First-principles data

## triclinic ordered Ga1.75Al0.25O3 (#2)
r²SCAN results
κ_L along a at 300 K (BTE, r2SCAN): 12.40 W/(m·K)
κ_L along b at 300 K (r2SCAN, phonon BTE): 12.69 W/(m·K)
c-axis phonon thermal conductivity κ_ph at T = 300 K (Boltzmann transport equation, r²SCAN meta-GGA): 14.30 W/(m·K)
r2SCAN BTE mean free path Λ_50 at 50% thermal conductivity accumulation at 300 K: 107.4 nm
κ_L (avg., isotopically pure, 300 K, r2SCAN-BTE): 13.30 W/(m·K)
τ_4ph⁻¹/τ_tot⁻¹ for heat-carrying modes (r2SCAN-BTE, T = 300 K): 3.0 %

## NaScCl4 (Pbcn)
r²SCAN results
κ_L along a at 300 K (BTE, r2SCAN): 0.63 W/(m·K)
κ_L along b at 300 K (r2SCAN, phonon BTE): 0.68 W/(m·K)
c-axis phonon thermal conductivity κ_ph at T = 300 K (Boltzmann transport equation, r²SCAN meta-GGA): 1.10 W/(m·K)
r2SCAN BTE mean free path Λ_50 at 50% thermal conductivity accumulation at 300 K: 7.2 nm
κ_L (avg., isotopically pure, 300 K, r2SCAN-BTE): 0.81 W/(m·K)
τ_4ph⁻¹/τ_tot⁻¹ for heat-carrying modes (r2SCAN-BTE, T = 300 K): 16.0 %

## hexagonal gallium telluride
r2SCAN+rVV10 results
κ_L along a at 300 K (BTE, r2SCAN): 17.96 W/(m·K)
κ_L along b at 300 K (r2SCAN, phonon BTE): 17.96 W/(m·K)
c-axis phonon thermal conductivity κ_ph at T = 300 K (Boltzmann transport equation, r²SCAN meta-GGA): 1.80 W/(m·K)
r2SCAN BTE mean free path Λ_50 at 50% thermal conductivity accumulation at 300 K: 128.2 nm
κ_L (avg., isotopically pure, 300 K, r2SCAN-BTE): 13.22 W/(m·K)
τ_4ph⁻¹/τ_tot⁻¹ for heat-carrying modes (r2SCAN-BTE, T = 300 K): 13.1 %
observed: GaTe (C2/m): thermal conductivity = 8 W/(m K) (single crystal, 300 K, laser flash)

## rhombohedral CdAlSbS (#160)
r2SCAN+rVV10 results
κ_L along a at 300 K (BTE, r2SCAN): 10.48 W/(m·K)
κ_L along b at 300 K (r2SCAN, phonon BTE): 10.48 W/(m·K)
c-axis phonon thermal conductivity κ_ph at T = 300 K (Boltzmann transport equation, r²SCAN meta-GGA): 8.73 W/(m·K)
r2SCAN BTE mean free path Λ_50 at 50% thermal conductivity accumulation at 300 K: 99.2 nm
κ_L (avg., isotopically pure, 300 K, r2SCAN-BTE): 10.12 W/(m·K)
τ_4ph⁻¹/τ_tot⁻¹ for heat-carrying modes (r2SCAN-BTE, T = 300 K): 18.1 %

## rhombohedral SnP2Se6 (#146)
r2SCAN+rVV10 results
κ_L along a at 300 K (BTE, r2SCAN): 2.89 W/(m·K)
κ_L along b at 300 K (r2SCAN, phonon BTE): 2.89 W/(m·K)
c-axis phonon thermal conductivity κ_ph at T = 300 K (Boltzmann transport equation, r²SCAN meta-GGA): 0.80 W/(m·K)
r2SCAN BTE mean free path Λ_50 at 50% thermal conductivity accumulation at 300 K: 46.7 nm
κ_L (avg., isotopically pure, 300 K, r2SCAN-BTE): 2.23 W/(m·K)
τ_4ph⁻¹/τ_tot⁻¹ for heat-carrying modes (r2SCAN-BTE, T = 300 K): 6.7 %

## hexagonal CsTlO2 (#194)
r²SCAN results
κ_L along a at 300 K (BTE, r2SCAN): 3.49 W/(m·K)
κ_L along b at 300 K (r2SCAN, phonon BTE): 3.49 W/(m·K)
c-axis phonon thermal conductivity κ_ph at T = 300 K (Boltzmann transport equation, r²SCAN meta-GGA): 2.20 W/(m·K)
r2SCAN BTE mean free path Λ_50 at 50% thermal conductivity accumulation at 300 K: 7.6 nm
κ_L (avg., isotopically pure, 300 K, r2SCAN-BTE): 3.06 W/(m·K)
τ_4ph⁻¹/τ_tot⁻¹ for heat-carrying modes (r2SCAN-BTE, T = 300 K): 8.0 %

## monoclinic zirconium tungstate (#15)
r²SCAN results
κ_L along a at 300 K (BTE, r2SCAN): 2.29 W/(m·K)
κ_L along b at 300 K (r2SCAN, phonon BTE): 1.71 W/(m·K)
c-axis phonon thermal conductivity κ_ph at T = 300 K (Boltzmann transport equation, r²SCAN meta-GGA): 2.38 W/(m·K)
r2SCAN BTE mean free path Λ_50 at 50% thermal conductivity accumulation at 300 K: 4.3 nm
κ_L (avg., isotopically pure, 300 K, r2SCAN-BTE): 2.16 W/(m·K)
τ_4ph⁻¹/τ_tot⁻¹ for heat-carrying modes (r2SCAN-BTE, T = 300 K): 15.6 %
observed: ZrW2O8 (P213): thermal conductivity = 0.8 W/(m K) (298 K)

## Ba2SrB18 (P4/mmm)
r²SCAN results
remark: without scattering by electrons
κ_L along a at 300 K (BTE, r2SCAN): 43.29 W/(m·K)
κ_L along b at 300 K (r2SCAN, phonon BTE): 43.29 W/(m·K)
c-axis phonon thermal conductivity κ_ph at T = 300 K (Boltzmann transport equation, r²SCAN meta-GGA): 31.01 W/(m·K)
κ_L (avg., isotopically pure, 300 K, r2SCAN-BTE): 44.74 W/(m·K)
lattice thermal conductivity along the most conductive direction at 300 K (BTE, r2SCAN): 43.29 W/(m·K)

## rhombohedral Sr2PBr (#166)
r2SCAN+rVV10 results
κ_L along a at 300 K (BTE, r2SCAN): 2.88 W/(m·K)
κ_L along b at 300 K (r2SCAN, phonon BTE): 2.88 W/(m·K)
c-axis phonon thermal conductivity κ_ph at T = 300 K (Boltzmann transport equation, r²SCAN meta-GGA): 1.78 W/(m·K)
r2SCAN BTE mean free path Λ_50 at 50% thermal conductivity accumulation at 300 K: 13.1 nm
κ_L (avg., isotopically pure, 300 K, r2SCAN-BTE): 2.53 W/(m·K)
τ_4ph⁻¹/τ_tot⁻¹ for heat-carrying modes (r2SCAN-BTE, T = 300 K): 22.4 %

## tetragonal Al2SiO5 (#141)
r²SCAN results
κ_L along a at 300 K (BTE, r2SCAN): 23.87 W/(m·K)
κ_L along b at 300 K (r2SCAN, phonon BTE): 23.87 W/(m·K)
c-axis phonon thermal conductivity κ_ph at T = 300 K (Boltzmann transport equation, r²SCAN meta-GGA): 9.67 W/(m·K)
r2SCAN BTE mean free path Λ_50 at 50% thermal conductivity accumulation at 300 K: 29.9 nm
κ_L (avg., isotopically pure, 300 K, r2SCAN-BTE): 19.17 W/(m·K)
τ_4ph⁻¹/τ_tot⁻¹ for heat-carrying modes (r2SCAN-BTE, T = 300 K): 6.8 %
observed: Al2SiO5 (sillimanite, Pnma): thermal conductivity = 9.092 W/(m K) (298 K), thermal conductivity = 9.1 W/(m K) (293 K)

## orthorhombic Cu3GaTe4 (#31)
r2SCAN+rVV10 results
remark: without scattering by electrons; metallic, and in good metals electrons carry most of the heat; the lattice part leaves out scattering by electrons, so may be too high
κ_L along a at 300 K (BTE, r2SCAN): 8.30 W/(m·K)
κ_L along b at 300 K (r2SCAN, phonon BTE): 8.66 W/(m·K)
c-axis phonon thermal conductivity κ_ph at T = 300 K (Boltzmann transport equation, r²SCAN meta-GGA): 11.80 W/(m·K)
κ_L (avg., isotopically pure, 300 K, r2SCAN-BTE): 9.77 W/(m·K)
lattice thermal conductivity along the most conductive direction at 300 K (BTE, r2SCAN): 11.80 W/(m·K)

## ZnInPS (R3m)
r²SCAN results
κ_L along a at 300 K (BTE, r2SCAN): 12.29 W/(m·K)
κ_L along b at 300 K (r2SCAN, phonon BTE): 12.29 W/(m·K)
c-axis phonon thermal conductivity κ_ph at T = 300 K (Boltzmann transport equation, r²SCAN meta-GGA): 15.05 W/(m·K)
r2SCAN BTE mean free path Λ_50 at 50% thermal conductivity accumulation at 300 K: 163.4 nm
κ_L (avg., isotopically pure, 300 K, r2SCAN-BTE): 13.41 W/(m·K)
τ_4ph⁻¹/τ_tot⁻¹ for heat-carrying modes (r2SCAN-BTE, T = 300 K): 15.0 %

## monoclinic AsSe2 (#4)
r2SCAN+rVV10 results
κ_L along a at 300 K (BTE, r2SCAN): 1.10 W/(m·K)
κ_L along b at 300 K (r2SCAN, phonon BTE): 0.73 W/(m·K)
c-axis phonon thermal conductivity κ_ph at T = 300 K (Boltzmann transport equation, r²SCAN meta-GGA): 1.22 W/(m·K)
r2SCAN BTE mean free path Λ_50 at 50% thermal conductivity accumulation at 300 K: 24.0 nm
κ_L (avg., isotopically pure, 300 K, r2SCAN-BTE): 1.06 W/(m·K)
τ_4ph⁻¹/τ_tot⁻¹ for heat-carrying modes (r2SCAN-BTE, T = 300 K): 6.9 %

## monoclinic Rb2ZrTe3 (#14)
r2SCAN+rVV10 results
κ_L along a at 300 K (BTE, r2SCAN): 0.35 W/(m·K)
κ_L along b at 300 K (r2SCAN, phonon BTE): 0.24 W/(m·K)
c-axis phonon thermal conductivity κ_ph at T = 300 K (Boltzmann transport equation, r²SCAN meta-GGA): 0.61 W/(m·K)
r2SCAN BTE mean free path Λ_50 at 50% thermal conductivity accumulation at 300 K: 2.1 nm
κ_L (avg., isotopically pure, 300 K, r2SCAN-BTE): 0.38 W/(m·K)
τ_4ph⁻¹/τ_tot⁻¹ for heat-carrying modes (r2SCAN-BTE, T = 300 K): 13.5 %

## trigonal bismuth tellurobromide (#156)
r2SCAN+D4 results
κ_L along a at 300 K (BTE, r2SCAN): 3.10 W/(m·K)
κ_L along b at 300 K (r2SCAN, phonon BTE): 3.10 W/(m·K)
c-axis phonon thermal conductivity κ_ph at T = 300 K (Boltzmann transport equation, r²SCAN meta-GGA): 0.68 W/(m·K)
τ_4ph⁻¹/τ_tot⁻¹ for heat-carrying modes (r2SCAN-BTE, T = 300 K): 11.3 %
r2SCAN BTE mean free path Λ_50 at 50% thermal conductivity accumulation at 300 K: 20.9 nm
κ_L (avg., isotopically pure, 300 K, r2SCAN-BTE): 2.31 W/(m·K)
observed: thermal conductivity = 1.3 W/(m K) (295 K, less the electrons' part, experimental lattice part)

## tetragonal ordered Mg0.5Cd0.5SnAs2 (#82)
r2SCAN+rVV10 results
κ_L along a at 300 K (BTE, r2SCAN): 7.99 W/(m·K)
κ_L along b at 300 K (r2SCAN, phonon BTE): 7.99 W/(m·K)
c-axis phonon thermal conductivity κ_ph at T = 300 K (Boltzmann transport equation, r²SCAN meta-GGA): 7.56 W/(m·K)
r2SCAN BTE mean free path Λ_50 at 50% thermal conductivity accumulation at 300 K: 234.4 nm
κ_L (avg., isotopically pure, 300 K, r2SCAN-BTE): 7.96 W/(m·K)
τ_4ph⁻¹/τ_tot⁻¹ for heat-carrying modes (r2SCAN-BTE, T = 300 K): 14.3 %

## rhombohedral Ga3O3(AsO4) (#160)
r²SCAN results
κ_L along a at 300 K (BTE, r2SCAN): 4.91 W/(m·K)
κ_L along b at 300 K (r2SCAN, phonon BTE): 4.91 W/(m·K)
c-axis phonon thermal conductivity κ_ph at T = 300 K (Boltzmann transport equation, r²SCAN meta-GGA): 5.16 W/(m·K)
r2SCAN BTE mean free path Λ_50 at 50% thermal conductivity accumulation at 300 K: 29.1 nm
κ_L (avg., isotopically pure, 300 K, r2SCAN-BTE): 5.01 W/(m·K)
τ_4ph⁻¹/τ_tot⁻¹ for heat-carrying modes (r2SCAN-BTE, T = 300 K): 20.5 %

## cubic ordered Ga0.125Al0.875P (#216)
r2SCAN+rVV10 results
κ_L along a at 300 K (BTE, r2SCAN): 56.56 W/(m·K)
κ_L along b at 300 K (r2SCAN, phonon BTE): 56.56 W/(m·K)
c-axis phonon thermal conductivity κ_ph at T = 300 K (Boltzmann transport equation, r²SCAN meta-GGA): 56.56 W/(m·K)
r2SCAN BTE mean free path Λ_50 at 50% thermal conductivity accumulation at 300 K: 286.5 nm
κ_L (avg., isotopically pure, 300 K, r2SCAN-BTE): 57.54 W/(m·K)
τ_4ph⁻¹/τ_tot⁻¹ for heat-carrying modes (r2SCAN-BTE, T = 300 K): 6.5 %

## orthorhombic LiRhGeO4 (#74)
r²SCAN results
κ_L along a at 300 K (BTE, r2SCAN): 29.29 W/(m·K)
κ_L along b at 300 K (r2SCAN, phonon BTE): 28.08 W/(m·K)
c-axis phonon thermal conductivity κ_ph at T = 300 K (Boltzmann transport equation, r²SCAN meta-GGA): 29.63 W/(m·K)
r2SCAN BTE mean free path Λ_50 at 50% thermal conductivity accumulation at 300 K: 139.7 nm
κ_L (avg., isotopically pure, 300 K, r2SCAN-BTE): 29.58 W/(m·K)
τ_4ph⁻¹/τ_tot⁻¹ for heat-carrying modes (r2SCAN-BTE, T = 300 K): 2.9 %

## rhombohedral Ba3W2O9 (#167)
r²SCAN results
κ_L along a at 300 K (BTE, r2SCAN): 1.32 W/(m·K)
κ_L along b at 300 K (r2SCAN, phonon BTE): 1.32 W/(m·K)
c-axis phonon thermal conductivity κ_ph at T = 300 K (Boltzmann transport equation, r²SCAN meta-GGA): 1.67 W/(m·K)
r2SCAN BTE mean free path Λ_50 at 50% thermal conductivity accumulation at 300 K: 7.1 nm
κ_L (avg., isotopically pure, 300 K, r2SCAN-BTE): 1.44 W/(m·K)
τ_4ph⁻¹/τ_tot⁻¹ for heat-carrying modes (r2SCAN-BTE, T = 300 K): 12.5 %

## spinel AgIn5S8
r²SCAN results
κ_L along a at 300 K (BTE, r2SCAN): 2.30 W/(m·K)
κ_L along b at 300 K (r2SCAN, phonon BTE): 2.30 W/(m·K)
c-axis phonon thermal conductivity κ_ph at T = 300 K (Boltzmann transport equation, r²SCAN meta-GGA): 2.30 W/(m·K)
r2SCAN BTE mean free path Λ_50 at 50% thermal conductivity accumulation at 300 K: 61.5 nm
κ_L (avg., isotopically pure, 300 K, r2SCAN-BTE): 2.30 W/(m·K)
τ_4ph⁻¹/τ_tot⁻¹ for heat-carrying modes (r2SCAN-BTE, T = 300 K): 9.4 %
observed: AgIn5S8 (alloy, Fd-3m): thermal conductivity = 2.6 W/(m K) (300 K, absolute steady-state method)

## Ca3(BO3)P (P63/mmc)
r2SCAN+rVV10 results
κ_L along a at 300 K (BTE, r2SCAN): 3.63 W/(m·K)
κ_L along b at 300 K (r2SCAN, phonon BTE): 3.63 W/(m·K)
c-axis phonon thermal conductivity κ_ph at T = 300 K (Boltzmann transport equation, r²SCAN meta-GGA): 4.14 W/(m·K)
r2SCAN BTE mean free path Λ_50 at 50% thermal conductivity accumulation at 300 K: 15.1 nm
κ_L (avg., isotopically pure, 300 K, r2SCAN-BTE): 3.87 W/(m·K)
τ_4ph⁻¹/τ_tot⁻¹ for heat-carrying modes (r2SCAN-BTE, T = 300 K): 10.1 %

## AgZnInSe3 (Cm)
r²SCAN results
κ_L along a at 300 K (BTE, r2SCAN): 1.59 W/(m·K)
κ_L along b at 300 K (r2SCAN, phonon BTE): 2.12 W/(m·K)
c-axis phonon thermal conductivity κ_ph at T = 300 K (Boltzmann transport equation, r²SCAN meta-GGA): 1.59 W/(m·K)
r2SCAN BTE mean free path Λ_50 at 50% thermal conductivity accumulation at 300 K: 49.7 nm
κ_L (avg., isotopically pure, 300 K, r2SCAN-BTE): 1.80 W/(m·K)
τ_4ph⁻¹/τ_tot⁻¹ for heat-carrying modes (r2SCAN-BTE, T = 300 K): 31.3 %

## orthorhombic germanium monosulfide
r2SCAN+rVV10 results
κ_L along a at 300 K (BTE, r2SCAN): 1.90 W/(m·K)
κ_L along b at 300 K (r2SCAN, phonon BTE): 11.06 W/(m·K)
c-axis phonon thermal conductivity κ_ph at T = 300 K (Boltzmann transport equation, r²SCAN meta-GGA): 4.27 W/(m·K)
r2SCAN BTE mean free path Λ_50 at 50% thermal conductivity accumulation at 300 K: 24.5 nm
κ_L (avg., isotopically pure, 300 K, r2SCAN-BTE): 6.05 W/(m·K)
τ_4ph⁻¹/τ_tot⁻¹ for heat-carrying modes (r2SCAN-BTE, T = 300 K): 8.0 %
observed: thermal conductivity = 2 W/(m K) (single crystal, 298 K, approximate)